ordered Mg0.2Hg0.6Zn0.2Te [No. 160], under an applied pressure of 3 GPa | r2SCAN meta-GGA | average volume per atom: 31.7 Å³ per atom
FeIrCu2 [P4mm] | PBEsol+DMFT (remark: not the ground state) | maximum long-time d-shell magnetic moment in the paramagnetic phase: 1.943 Bohr magnetons | highest instantaneous on-site magnetic moment of the d electrons: 2.468 Bohr magnetons | ratio of the quasiparticle effective mass to the band mass: 3.235
ZnTeO4 [P2/c] | HSE06 hybrid DFT | shortest center-to-vertex distance in the Zn coordination polyhedron: 1.999 Å | longest Zn bond length in the first coordination shell: 2.206 Å
BaCa2OP2Sr [No. 107] | MACE-MPA-0 (machine-learned potential) | average volume per atom: 24.9 Å³ per atom
Ba3In2O6 [No. 139], uniaxial strain ε = +2% along [110] | MACE-MPA-0 (machine-learned potential) | average volume per atom: 18.3 Å³ per atom; vs measured: unstrained Ba3In2O6 (I4/mmm): volume = 17.33 Å³/atom (diffraction)
CdSnO3 [P21/m] | r2SCAN-L (remark: doubtful) | directional harmonic mean hole mass ⟨1/mh*⟩⁻¹: 0.861 m₀
S2Sc2Se [No. 166] | r2SCAN+rVV10+SOC | average volume per atom: 22.4 Å³ per atom
La3Ga [I4/mmm] | AM05 | average volume per atom: 28.1 Å³ per atom
ScBiO4 [Cmmm] | DFT (PBEsol) | ΔHf: -2.02 eV atom⁻¹
AgCu8 [No. 139] | GFN1-xTB (tight binding) | lowest Γ-point phonon frequency excluding acoustic modes (imaginary reported as negative): 73.34 1/cm
AuCuO4Rb2 [No. 38] | SevenNet-l3i5 (machine-learned potential) | average volume per atom: 21.6 Å³ per atom
AlAuTiZn [No. 47] | PET-OMAD-S (machine-learned potential) | average volume per atom: 15.3 Å³ per atom
BaAsH [R3m] | r2SCAN meta-GGA | average volume per atom: 26.4 Å³ per atom
Mg5O6Zn [No. 187], -1% (11-20) biaxial strain | DFT (PBEsol) | average volume per atom: 11.0 Å³ per atom
Ti3PtZn2 [P4mm] | PET-OMat-S (machine-learned potential) | lowest Γ-point phonon frequency excluding acoustic modes (imaginary reported as negative): 95.20 1/cm
Ba3Se5Ti [No. 140], same cell size and shape as Ba3SiSe5 | EV93 | calculated band-gap energy: 1.36 eV
TiPt2S3Se3 [P3m1], -3% biaxial strain in the (0001) plane | rVV10 | lowest Γ-point phonon frequency excluding acoustic modes (imaginary reported as negative): 18.14 1/cm
C3Nb3Zr [No. 160] | DFT (PBEsol) | DOS within ~0.2 eV of EF: 0.469 states/eV per atom
BaRhSi3 [No. 107] | HSE06 hybrid DFT | lowest Γ-point phonon frequency excluding acoustic modes (imaginary reported as negative): 137.1 1/cm
ordered Mg0.75Hg0.25Se0.5Te0.5 [No. 156], same cell size and shape as Cd3HgSe2Te2 | r2SCAN meta-GGA | lowest Γ-point phonon frequency excluding acoustic modes (imaginary reported as negative): 25.62 1/cm
Ir2PtTi3 [No. 123], +1.2% (001) biaxial strain | DFT-LDA | DOS within ~0.2 eV of EF: 1.057 states/eV per atom | average in-plane stress (tensile positive): 3.611 GPa
ordered Cd0.25Zn0.75Se0.5S0.25Te0.25 [No. 8] | r2SCAN meta-GGA | average volume per atom: 24.7 Å³ per atom
Cu2LiRh3S6 [No. 148] | PBEsol0 | calculated band-gap energy: 1.92 eV
GaNbPt [No. 216] | DFT (PBEsol) | VRH Poisson's ratio: 0.327 | polycrystalline longitudinal sound velocity: 5.028 km/s | speed of sound (shear waves, polycrystal): 2.552 km/s | Debye temperature from elastic constants: 325.1 K